Simulation summary

[TM] Fe3Ge (space group Pm-3m), +1% biaxial strain in the (001) plane: atomic volume = 11.7 Å^3/atom [observed: unstrained Fe3Ge (P63/mmc): volume 12.21 Å³/atom (diffraction)]
[rVV10] TaNb2WSe8 (space group Pmm2): atomic volume = 22.6 Å^3/atom
[MACE-MPA-0 (machine-learned potential)] As₄B₂GaIn (space group No. 1): atomic volume = 19.8 Å^3/atom
[SOGGA] LaLuMg₂ (space group No. 225): atomic volume = 27.2 Å^3/atom